{"formula": "wadeite-type K2TiSi3O9", "xc": "DFT (r2SCAN)", "volume [Å³/atom]": 13.2, "measured": "volume = 13.14 Å³/atom (diffraction)"}
{"formula": "HgCd4Te5", "sg": "R3m", "xc": "r2SCAN+rVV10", "density [g/cm³]": 6.18, "energy above competing phases [meV/atom]": 2, "cohesive energy [eV/atom]": 2.30}
{"formula": "AlVO4", "sg": "P-1", "case": "(01-1) surface", "xc": "the study of adsorption in HSE06+D4 (starting from r2SCAN's structures)", "adsorption energy of H2O by HSE06+D4 [eV]": -1.62, "adsorption energy of NH3 by HSE06+D4 [eV]": -1.82, "adsorption energy of H2O less that of NH3 by HSE06+D4 [eV]": 0.20}
{"formula": "Ni2GeSi", "sg": "P21/m, no. 11", "case": "interstitial Ne", "xc": "DFT (r2SCAN)", "remark": "with the framework broken", "binding energy of one added Ne atom [eV]": -5.49}
{"formula": "AlTa11N12", "sg": "R32, no. 155", "case": "(10-10)-oriented surface", "xc": "DFT (r2SCAN)", "work function [eV]": 4.54}
{"formula": "Cs2SnO12H6", "sg": "P-3, no. 147", "xc": "DFT (r2SCAN)", "electronic permittivity by r2SCAN": 2.72}
{"formula": "monoclinic GdNbO4", "xc": "hybrid DFT (HSE06)", "computed band gap [eV]": 5.22, "measured": "band gap = 4.93 eV (monoclinic fergusonite, powder, UV-vis diffuse reflectance)"}
{"formula": "sylvanite AgAuTe4", "case": "(010)-oriented surface", "xc": "RPBE", "remark": "relaxed again to a volume 9% larger than its try's", "adsorption energy of OH by RPBE [eV]": 1.21, "adsorption energy of OOH by RPBE [eV]": 4.52, "adsorption energy of OH less that of OOH by RPBE [eV]": -3.312}
{"formula": "Zn2Ta2O7", "sg": "Fd-3m, no. 227", "case": "(210)-oriented surface", "xc": "DFT (r2SCAN)", "surface energy [J/m2]": 0.70}
{"formula": "Pt7Ag", "sg": "Fm-3m, no. 225", "xc": "DFT (r2SCAN)", "net magnetic moment [μB/atom]": 0.00}
{"formula": "MnGa2", "sg": "P4/mmm", "xc": "DFT (r2SCAN)", "largest atomic moment [μB]": 3.45, "magnetisation [T]": 0.00, "size of the spin polarisation at Fermi level [%]": 0.00, "lead of parallel spins over the best other order [meV per magnetic atom]": -6}
{"formula": "YZn3P3", "sg": "P63/mmc, no. 194", "xc": "DFT (r2SCAN)", "computed least direct gap [eV]": 1.49}